Simulation summary

Compound; Space group; System; Method; Remark; Result; experimental value
tetragonal strontium tungstate; -; -; r2SCAN+D3; -; low-frequency dielectric constant 8.6; static permittivity = 8.6 (powder, microwave permittivity measurement)
zinc-blende indium(III) antimonide; F-43m; on the r2SCAN+rVV10 structure; r2SCANh; -; calculated band gap Eg 0.51 eV; band gap = 0.17 eV (ZnS type, 298 K)
Na2CdGe2S6; Cc; -; optB86b-vdW; -; calculated minimum direct energy gap 2.18 eV; -
BaAl4Se7; Pc; -; vdW-DF3-opt2; -; mean atomic volume 26.1 Å³ per atom; volume = 25.32 Å³/atom (93 K, diffraction)
sodium hexatitanate (Na2Ti6O13); C2/m; -; vdW-DF3-opt2; -; enthalpy of formation -3.09 eV per atom; formation enthalpy = -6320 kJ/mol (powder, 298.15 K, hydrofluoric acid solution calorimetry)
TeI4; I41/amd; -; r2SCAN; -; mean atomic volume 45.6 Å³ per atom; -
B2 cesium iodide; -; -; revPBE; -; "frequency of the highest optical mode at Γ with LO–TO splitting 72.0 cm-1; zone-center LO phonon frequency 72.0 cm-1"; zone-centre LO phonon = 90 cm⁻¹ (CsCl type)
eitelite Na2Mg(CO3)2; -; -; PBE0; -; calculated band gap Eg 7.40 eV; -
B2 RuGa; Pm-3m; -; BEEF-vdW, with its ensemble's spread; -; enthalpy of formation -0.27 eV per atom; formation enthalpy = -70.8 kJ/mol (give or take 0.024, by direct synthesis calorimetry)
rutile-type nickel difluoride; -; -; r2SCAN+U; -; mean atomic volume 11.1 Å³ per atom; volume = 11.11 Å³/atom (diffraction)
pyrochlore neodymium zirconate; -; -; r2SCAN, harmonic; -; frequency of the highest optical mode at Γ with LO–TO splitting 752 cm-1; -
monoclinic TaNi3; -; -; MS2; -; net spin moment 0.00 μB per atom; -
corundum-type Mg4Ta2O9; -; -; r2SCAN0; -; enthalpy of formation -3.14 eV per atom; -
CsErZnSe3; Cmcm; -; revTPSS; -; mean atomic volume 29.8 Å³ per atom; volume = 29.45 Å³/atom (153 K, diffraction)
C15 ZrCr2; Fd-3m; -; PBE+D3; -; mean atomic volume 14.7 Å³ per atom; volume = 15.65 Å³/atom (diffraction)
alpha-Sn; Fd-3m; -; LAK; -; "second-order elastic constant C33 57.8 GPa; second-order elastic constant C44 29.1 GPa; second-order elastic constant C66 29.1 GPa"; C44 = 36.2 GPa (gray tin, 300 K)
CCoTS (Cu2CoSnS4); I-42m; -; r2SCAN+rVV10; with PBEsol+U's ε∞; frequency of the highest optical mode at Γ with LO–TO splitting 351 cm-1; -
Heusler Co2TiSi; -; -; r2SCAN+D3; -; net spin moment 0.50 μB per atom; saturation moment per atom = 0.49 μB (L2_1)
orthorhombic GeS2; Fdd2; -; vdW-DF-cx; -; calculated band gap Eg 2.26 eV; GeS2 (phase not stated): band gap = 3.4 eV
Tl2Te; C2/c; -; revPBE; it relaxed far from the starting structure; enthalpy of formation -0.34 eV per atom; formation enthalpy = -19.2 kcal/mol, or -0.278 eV/atom (298 K)
corundum-type rhodium sesquioxide; -; -; B3LYP; -; "a 5.174 Å; unit-cell parameter c 14.013 Å"; a = 5.127 Å (I, corundum, 298 K)
B2 nickel monoaluminide; -; -; r2SCANh; -; "second-order elastic constant C33 248 GPa; second-order elastic constant C44 132 GPa; second-order elastic constant C66 132 GPa"; C44 = 112 GPa (B2, single crystal, 298 K)
tetragonal CsPb2Br5; I4/mcm; on the r2SCAN+rVV10 structure; PBE0; -; calculated minimum direct energy gap 4.80 eV; -
Ga4SnS7; Pc; -; PBE; -; "a 7.388 Å; b 6.506 Å; unit-cell parameter c 12.680 Å; β 106.08 deg"; a = 7.269, b = 6.361, c = 12.408 Å (293 K, X-ray diffraction, on the paper's own axes)